{"formula": "C22H14N2", "sg": "P2_1/c", "xc": "BEEF-vdW", "volume [Å³ per atom]": 10, "observed": "volume = 9.59 Å³/atom (293 K, diffraction)"}
{"formula": "Hf2ZrN2", "sg": "R3m", "xc": "r2SCAN meta-GGA", "volume [Å³ per atom]": 14}